According to DD-RSH-CAM with spin-orbit coupling, orthorhombic Sr2Ta2O7 in #63 has a computed band gap of 5.71 eV. Experiment gives Sr2Ta2O7 (Cmcm) a band gap of 4.6 eV.
At the DFT-HSE06 level, BiMg2FeO6 in R3 shows a computed band gap of 2.78 eV.
According to r2SCAN+rVV10, triclinic (NH4)3RbSn4Cl12 in #1 has a computed band gap of 3.54 eV.
At the DFT-HSE06 level, monoclinic Ca2PbY2O4(BO3)2 in #14 shows a computed band gap of 3.83 eV.
According to DFT-HSE06, rhombohedral AgSiBO4 in #161 has a computed band gap of 2.66 eV.
According to r2SCAN+rVV10, Pd5Pt3As16 in R-3 has a computed band gap of 0.00 eV.
At the r2SCAN+rVV10 level, monoclinic CsSc5Hf2Se6S6 in #12 shows a computed band gap of 1.13 eV.
According to DFT-r2SCAN, orthorhombic MgNiIr5CdB2 in #65 has a computed band gap of 0.00 eV.
According to DFT-HSE06, monoclinic LiV6Cu7 in #12 has a computed band gap of 0.00 eV.
At the DFT-HSE06 level, trigonal NaInSn3Se2S6 in #164 shows a computed band gap of 1.99 eV.
According to DFT-HSE06, tetragonal MgBeTe2 in #122 has a computed band gap of 2.90 eV.
At the DFT-HSE06 level, tetragonal ordered In0.5Al0.5F2 in #127 shows a computed band gap of 3.76 eV.
At the DFT-r2SCAN level, K2LiYH6 in Fm-3m shows a computed band gap of 2.86 eV.
According to DFT-HSE06, orthorhombic CaHf(PO4)2 in #62 has a computed band gap of 7.11 eV.
At the r2SCAN+rVV10 level, orthorhombic Mg12SbTe10I in #25 shows a computed band gap of 2.17 eV.
At the DFT-HSE06 level, pyrite-type SiN2 shows a computed band gap of 6.76 eV.
At the r2SCAN+rVV10 level, orthorhombic SrDy3Si4 in #59 (remark: 4f levels left out) shows a computed band gap of 0.00 eV.
According to GW (G₀W₀@r2SCAN), Mg13GeTe7Se7 in R3 (start: r²SCAN) has a computed band gap of 2.45 eV.
According to DFT-HSE06, Y3O4F in Cmc21 has a computed band gap of 5.41 eV.
At the DFT-HSE06 level, Rb2PdS in Cmcm shows a computed band gap of 1.37 eV.
At the DFT-HSE06 level, cubic Sn13Ge4 in #227 shows a computed band gap of 0.91 eV.
At the DFT-HSE06 level, Cs2Ge2SiO7 in P-1 shows a computed band gap of 4.81 eV.
At the DFT-HSE06 level, rhombohedral Al6CrO12 in #148 shows a computed band gap of 2.04 eV.
At the r2SCANh level, triclinic PbBi3Ge5O14(AsO4) in #1 shows a computed band gap of 4.05 eV.
At the DFT-HSE06 level, rorisite (CaClF) shows a computed band gap of 7.29 eV.
At the G0W0 with spin-orbit coupling level, CsIn2AsSe2 in P-4m2 shows a computed band gap of 1.69 eV.
At the DFT-HSE06 level, orthorhombic Ba4Sb2O in #62 shows a computed band gap of 1.69 eV.
According to DFT-r2SCAN, Au2Rh2O7 in Fd-3m has a computed band gap of 0.00 eV.
According to DD-r2SCANH with spin-orbit coupling, cubic CsLiMoO4 in #216 has a computed band gap of 8.36 eV. Experiment gives CsLiMoO4 (F-43m) an optical gap of 4.2 eV (single crystal, optical absorption edge).
At the r2SCAN+rVV10 level, rhombohedral ordered CuAl5Te0.25S7.75 in #160 shows a computed band gap of 1.65 eV.
At the DFT-HSE06 level, tetragonal Na2BaCu2Mo3O12 in #142 shows a computed band gap of 2.49 eV.
According to DFT-r2SCAN, monoclinic Tb4Ga13 in #10 (remark: 4f levels left out) has a computed band gap of 0.00 eV.